DFT results

sodium lithium beryllium antimonide (Na3LiBe4Sb4) in I4mm / HSE06 / volume: 21 Å³/atom
potassium silver vanadium oxide (KAg2VO4) in I-42m, (100) surface plane, 14.5 Å film / PBEsol / surface energy: 0.3 J/m2
La2Mn2O3Se2 in I4/mmm, (100) surface, 8.1 Å film / WC (remark: not the ground state) / calculated band gap: 0.0 eV; vs measured: bulk La2Mn2O3Se2 (I4/mmm): optical gap = 1.38 eV (powder, absorption onset)
indium gallium phosphide (InGa6P7) in R3, substitutional aluminum on the gallium site (site 1 of 2), 8.33% Al / HSE06 (remark: doubtful: the k-points may have missed a band edge, or a crossing of bands) / calculated widest gap near the Fermi level: 2.299 eV / calculated gap between filled and empty levels: 2.299 eV
Sn3PtS7Te in R3m, Bi substituting for Sn, 1 in 6 / PBEsol / substitution energy: 1.0 eV
scandium palladium arsenide (ScPd4As2) in P42/mnm, (001) surface plane, 6.0 Å film / HSE06 / density of states within about 0.2 eV of the Fermi level: 0.331 states/eV per atom
In3Al2P4Sb in R3m, (11-20) surface, 8.3 Å film / mBEEF / calculated band gap: 1.5 eV
Co-Au-Zn compound CoAu2Zn5, slab model of the (100) surface, about 8 Å thick (on the ordered crystal's own axes) / PBEsol / density of states within about 0.2 eV of the Fermi level: 0.369 states/eV per atom
Al4 As3 In4 Sb5 in Cm, neutral indium self-interstitial, 32-atom cell, from the pure elements / PET-OMat-S (machine-learned potential) / defect formation energy: 2.1 eV
LaPd8In2 in P-1, (010) surface, 6.2 Å film / r2SCAN / work function: 4.6 eV
cesium lithium magnesium sulfide (CsLiMgS2) in I-4m2, (100) surface plane, 8.3 Å film / SCAN+rVV10 / electron affinity: 1.8 eV
hafnium molybdenum carbide (Hf2Mo2C3) in P-1, neutral vacancy on the carbon sublattice (next to 4 Hf and 2 Mo), 35-atom cell / r2SCAN / density of states within about 0.4 eV of the Fermi level: 0.391 states/eV per atom
Sc2AuAl3 in P63/mmc / HSE06 (remark: doubtful: it includes the strain energy of another functional's geometry) / energy of formation: -0.6 eV/atom
tin germanide (Sn2Ge5) in P1 / HSE06 / density of states within about 0.4 eV of the Fermi level: 0.027 states/eV per atom
orthorhombic MnAl6, substitutional nickel on the aluminum site (site 1 of 3), 1 in 24 / TM (remark: doubtful: it includes the strain energy of another functional's geometry) / substitution energy: -0.2 eV
niobium vanadium carbide (Nb4VC5) in C2/m, substitutional boron on the carbon site (next to 4 Nb and 2 V), 1 in 15 / HISS / density of states within about 0.4 eV of the Fermi level: 0.230 states/eV per atom
S5 Se1 Sn3 in P31m, 2D form, 1 layer / rVV10 (remark: doubtful) / electron affinity: 5.4 eV
magnesium cadmium mercury telluride (MgCdHg2Te4) in R3m / HISS+SOC / calculated widest gap near the Fermi level: 0.740 eV / calculated gap between filled and empty levels: 0.740 eV
platinum nickel germanide (PtNiGe) in P4/nmm, neutral nickel-on-germanium antisite defect, 24-atom cell / AM05+SOC / density of states within about 0.4 eV of the Fermi level: 0.575 states/eV per atom / net spin moment of the cell: 1.433 μB / largest spin moment on one atom: 0.646 μB / largest orbital moment on one atom, in size: 0.057 μB
Ti-V-Mo compound TiV4Mo in Cmmm / PET-OMat-S (machine-learned potential) / energy of formation: 0.0 eV/atom
Ge3 Sb2 Se3 Te3 in P1, neutral oxygen in an interstitial position, 33-atom cell, from the pure elements / r2SCAN+rVV10 (remark: doubtful: it includes the strain energy of another functional's geometry) / defect formation energy: -1.4 eV
Y8CuTe4Se3 in R-3m, neutral Y vacancy (next to 1 Cu, 2 Se and 3 Te), 32-atom cell, from the pure elements / MACE-MPA-0 (machine-learned potential) / defect formation energy: 1.7 eV
Pt4 S5 Se5 Zr1 in Cm / HSE06+D3(BJ) / energy of formation: -0.7 eV/atom
Mg-Sc-Hf compound MgSc14Hf in P4/mmm, neutral vacancy on the scandium sublattice (site 3 of 5), 32-atom cell / HSE06 / density of states within about 0.4 eV of the Fermi level: 1.200 states/eV per atom
CoAl3 in P42/mnm, (100) surface, 9.3 Å film / LDA / density of states within about 0.2 eV of the Fermi level: 0.518 states/eV per atom
Au-Ag-In-Sn compound Au2Ag4InSn3 in Amm2 / r2SCAN / energy of formation: 0.0 eV/atom
KAgSe in P4/nmm, neutral Ag vacancy, 24-atom cell, from the pure elements / SevenNet-l3i5+D3(BJ) (machine-learned potential) / defect formation energy: 0.4 eV
Pb2 S3 Se1 Sn2 (10-10) in R-3m, 4.8 Å film / PBEsol / electron affinity: 4.1 eV
Hf2 S1 Se5 Sn1 in P3m1, substitutional aluminum on the tin site, 1 in 4 / rVV10 / substitution energy: -0.6 eV
yttrium nickel arsenide (Y5Ni2As) in Fmmm, neutral yttrium self-interstitial, 32-atom cell, from the pure elements / r2SCAN+rVV10 (remark: doubtful: it includes the strain energy of another functional's geometry) / defect formation energy: 3.3 eV
Sc4IrCu2In in R-3m, (11-20) surface, 9.3 Å film / r2SCAN / mean distance to the nearest neighbour: 2.705 Å / distance between the film's outermost nuclei: 7.462 Å / shortest distance between two atoms: 2.601 Å
yttrium scandium copper oxide (YScCu2O4) in P-3m1, substitutional nickel on the copper site, 1 in 8 / HSE06 (remark: doubtful: it includes the strain energy of another functional's geometry) / substitution energy: -0.1 eV